Simulation summary

## Sr2MnS3O9 (space group P-1)
PBE+U results
atomic volume: 15.6 Å3/atom

## ordered Sn₀.₂₅Si₀.₂₅Ge₀.₅ (space group C2/m, #12), +2% isotropic strain within the (001) plane
vdW-DF-C09 results
computed E_gap: 0.00 eV

## MgPb (space group Pmma, #51), -1.5% isotropic strain within the (001) plane
PBEsol results
atomic volume: 24.7 Å3/atom

## SbRb3 (space group Fm-3m), on the lattice of SbK3
PBE results
computed direct gap Eg,dir: 1.075 eV
expt.: unstrained SbRb3 (β, Fm-3m): band gap 1.0 eV

## NaLiB2F8 (space group Amm2), +1% biaxial strain in the (010) plane
PBEsol results
remark: doubtful
directional harmonic mean hole mass ⟨1/mh*⟩⁻¹: 6.155 m_e

## LaLuAl₂O₆ (space group I4̄2m, #121), uniaxial [110] strain of +1%
r2SCAN0+D4 results
computed direct gap Eg,dir: 6.493 eV

## Co5Pd3 (space group C2/m)
PET-OMat-S (machine-learned potential) results
Hill-averaged shear modulus GH: 78.75 GPa
VRH-averaged elastic modulus E: 204.2 GPa
VRH Poisson's ratio: 0.297
polycrystalline P-wave velocity: 5.218 km/s
polycrystalline transverse sound velocity: 2.806 km/s
Debye temperature from elastic constants: 399.3 K

## SnSi2O6 (space group C2), at 4 GPa
GLLB-SC results
CBM effective mass: 0.57 m_e

## HfMoN2 (space group P-6m2), on the lattice of HfZrN2
AM05 results
remark: doubtful: the average over energy may be far from the value at the Fermi level itself, and can even change the other way
N(E) within ~0.2 eV of EF: 0.721 states/eV per atom

## ordered Cd₀.₅Hg₀.₅S₀.₅Se₀.₅ (space group P3m1, #156), uniaxial [0001] strain of +0.8%
PBEsol+D3 results
atomic volume: 25.6 Å3/atom

## ordered Cd₀.₂₅Zn₀.₇₅O (space group Amm2, #38)
PBE0@PBE results
computed direct gap Eg,dir: 2.669 eV
expt.: Cd0.25Zn0.75O (alloy, P63mc): band gap 2.46 eV (film, near-band-edge luminescence)

## Mn₂FeO₃ (space group P3̄m1, #164)
HSE06 results
net magnetic moment μ: 0.00 Bohr magnetons per atom

## praseodymium cuprate (Pr₂CuO₄) (space group I4/mmm, #139)
LDA (VWN) results
N(E) within ~0.2 eV of EF: 2.575 states/eV per atom
spin polarisation of the electronic states near the Fermi level: 97.36 %
maximum spin magnetic moment on a single atom: 1.734 μB
expt.: ordered moment 0.4 μB (for Cu, neutron scattering)

## ordered GaP₀.₅As₀.₂₅Sb₀.₂₅ (space group Amm2, #38), using the In₄P₂AsSb cell parameters
PBE results
⟨dNN⟩: 2.632 Å
mean Ga-site bond distance (CN = 4): 2.681 Å

## ordered W₀.₅Mo₀.₅O₃ (space group P2₁, #4)
r²SCAN results
atomic volume: 13.7 Å3/atom

## chromium mononitride (CrN) (space group I4/mmm, #139)
PBE results
maximum spin magnetic moment on a single atom: 2.044 μB
expt.: CrN (NaCl type): ordered moment 2.4 μB (for Cr, low temperature, neutron diffraction)

## InAlN2 (space group P3m1)
PBE+D3(BJ) results
CBM effective mass: 0.15 m_e

## ordered Mo₀.₅W₀.₅Se₂ (space group P6̄m2, #187)
PBE+D3(BJ) results
crystal density: 8.326 g/cc
⟨dNN⟩: 2.532 Å
lattice constant a: 3.279 Å
lattice constant c: 12.76 Å
mean W-site bond distance (CN = 6): 2.536 Å

## ZrWMo (space group Imma), -0.5% biaxial strain in the (001) plane
PBEsol results
computed E_gap: 0.00 eV

## WMoN2 (space group P63/mmc), +3% biaxial strain in the (0001) plane, other dimensions held
r²SCAN results
⟨dNN⟩: 2.195 Å
smallest first-neighbour distance of tungsten: 2.166 Å
maximum distance from W to its first-shell neighbors: 2.166 Å

## Al6Se7 (space group P21/m)
PBE results
crystal density: 4.207 g/cc
⟨dNN⟩: 2.547 Å
lattice constant a: 8.874 Å
cell length b: 3.830 Å
lattice constant c: 16.87 Å
conventional unit cell angle β: 100.3 °

## AgCo₂Sn (space group Pmm2, #25)
PBEsol results
atomic volume: 14.3 Å3/atom

## Ba₂SnPbO₆ (space group P4/mmm, #123)
MACE-MPA-0 (machine-learned potential) results
K0: 117 GPa

## NbCrAlC (space group P6̄m2, #187), +2.4% isotropic strain within the (112̄0) plane
PET-OMAD-S (machine-learned potential) results
atomic volume: 13.0 Å3/atom

## CuCo₂Pd (space group P4mm, #99)
SevenNet-0 (machine-learned potential) results
K0: 147 GPa

## HfSSe, sheet
LDA results
remark: without LO-TO splitting
highest optical phonon frequency at Γ: 314 cm-1

## silver aluminium telluride (AgAlTe₂) (space group P3̄m1, #164), +3% isotropic strain within the (0001) plane
PET-OMat-S (machine-learned potential) results
min. optical phonon freq. at Γ (imag. as negative): 45.72 cm-1

## hexagonal yttrium disilicide, +2% isotropic strain within the (0001) plane
rSCAN results
N(E) within ~0.2 eV of EF: 0.585 states/eV per atom
total energy per atom referenced to zero strain: 8.031 meV per atom
mean in-plane normal stress in the tension-positive convention: 3.560 GPa

## PtNi₃Al₄ (space group Cmmm, #65), under +3% shear between [001] and [010]
rev-vdW-DF2 results
N(E) within ~0.2 eV of EF: 0.370 states/eV per atom

## BaSrTi2O6 (space group P4/mmm), +3% uniaxial strain along [001], other dimensions held
PBEsol results
remark: doubtful
directional harmonic mean hole mass ⟨1/mh*⟩⁻¹: 1.143 m_e

## ordered Sn₀.₂Ge₀.₄Si₀.₄ (space group Cm, #8), -1% isotropic strain within the (100) plane
MACE-MPA-0 (machine-learned potential) results
total energy per atom referenced to zero strain: 1.881 meV per atom
mean in-plane normal stress in the tension-positive convention: -1.256 GPa

## InAlO₃ (space group P6₃/mmc, #194), uniaxial [0001] strain of +1%
PBEsol results
total (electronic + ionic) dielectric constant: 10.4